CoTc₂O₈ (space group C2/c, No. 15)
functional: hybrid DFT (HSE06)
theoretical smallest direct band-gap energy Eg,dir: 2.96 eV

TlGa₂F₉ (space group P321, No. 150)
functional: hybrid DFT (HSE06)
theoretical smallest direct band-gap energy Eg,dir: 5.48 eV

V₃O₇ (space group P1, No. 1)
functional: DFT (r2SCAN)
theoretical smallest direct band-gap energy Eg,dir: 0.57 eV

Li₂Te (space group P6₃/mmc, No. 194)
functional: hybrid DFT (HSE06)
theoretical smallest direct band-gap energy Eg,dir: 3.29 eV

PdSeIBr (space group P-1)
functional: hybrid DFT (HSE06)
theoretical smallest direct band-gap energy Eg,dir: 1.53 eV

LiCr₂F₆ (space group P4₂/mnm, No. 136)
functional: DFT (r2SCAN)
theoretical smallest direct band-gap energy Eg,dir: 0.13 eV

Ba₂MgBiSb (space group Pmc2₁, No. 26)
functional: hybrid DFT (HSE06)
theoretical smallest direct band-gap energy Eg,dir: 1.05 eV
crystal density: 4.80 g/cc

Ba₂TiO₄ (space group Cmcm, No. 63)
functional: hybrid DFT (HSE06)
theoretical smallest direct band-gap energy Eg,dir: 3.84 eV

LiAl(CN₂)₂ (space group C2/m, No. 12)
functional: hybrid DFT (HSE06)
theoretical smallest direct band-gap energy Eg,dir: 5.13 eV
crystal density: 2.41 g/cc

Li₃Hg₂Re₃O₁₂ (space group I-4m2, No. 119)
functional: hybrid DFT (HSE06)
theoretical smallest direct band-gap energy Eg,dir: 3.87 eV

Be₃N₂ (space group P-4m2, No. 115)
functional: r²SCAN+rVV10
theoretical smallest direct band-gap energy Eg,dir: 4.09 eV
experimental value: Be3N2 (Ia-3): band gap 3.8 eV (film, ellipsometry)

cubic SrHfO3 (space group Pm-3m)
functional: DFT (r2SCAN)
theoretical smallest direct band-gap energy Eg,dir: 4.67 eV
experimental value: SrHfO3 (Pnma): band gap 6.1 eV (film, spectroscopic ellipsometry)

Cs₂AgNbS₄ (space group Fddd, No. 70)
functional: hybrid DFT (HSE06)
theoretical smallest direct band-gap energy Eg,dir: 3.27 eV

Cs₂Pt (space group P6₃/mmc, No. 194), non-spin-polarized
functional: DFT-PBE
theoretical smallest direct band-gap energy Eg,dir: 1.76 eV

Pb(OH)Cl (space group P63mc)
functional: hybrid DFT (HSE06)
theoretical smallest direct band-gap energy Eg,dir: 4.50 eV

CsVO₃ (space group Pbcm, No. 57)
functional: hybrid DFT (HSE06)
theoretical smallest direct band-gap energy Eg,dir: 4.73 eV

LiGaRh₄O₈ (space group F-43m, No. 216)
functional: DFT (r2SCAN)
theoretical smallest direct band-gap energy Eg,dir: 1.22 eV

Na₆CeO₅ (space group I4mm, No. 107)
functional: hybrid DFT (HSE06)
theoretical smallest direct band-gap energy Eg,dir: 4.14 eV

LiLaTi₂O₆ (space group Pmc2₁, No. 26)
functional: r²SCAN+U
theoretical smallest direct band-gap energy Eg,dir: 3.02 eV

RhTeI (space group P3m1, No. 156)
functional: hybrid DFT (HSE06)
theoretical smallest direct band-gap energy Eg,dir: 1.48 eV
theoretical electronic band gap Eg with SOC included: 0.94 eV

ZnAlF5 (space group Immm)
functional: r²SCAN0
theoretical smallest direct band-gap energy Eg,dir: 9.47 eV
crystal density: 3.94 g/cc
E_hull (compound itself excluded from the hull): 40 meV atom⁻¹

Ca₂Hg₂FeO₅ (space group R3m, No. 160)
functional: r²SCAN+U
theoretical smallest direct band-gap energy Eg,dir: 1.36 eV

Rb₂SiF₆ (space group P-3m1, No. 164)
functional: hybrid DFT (HSE06)
theoretical smallest direct band-gap energy Eg,dir: 9.67 eV

AcSiO₂N (space group Cmc2₁, No. 36)
functional: hybrid DFT (HSE06)
theoretical smallest direct band-gap energy Eg,dir: 4.04 eV
crystal density: 6.92 g/cc
E_hull (compound itself excluded from the hull): 69 meV atom⁻¹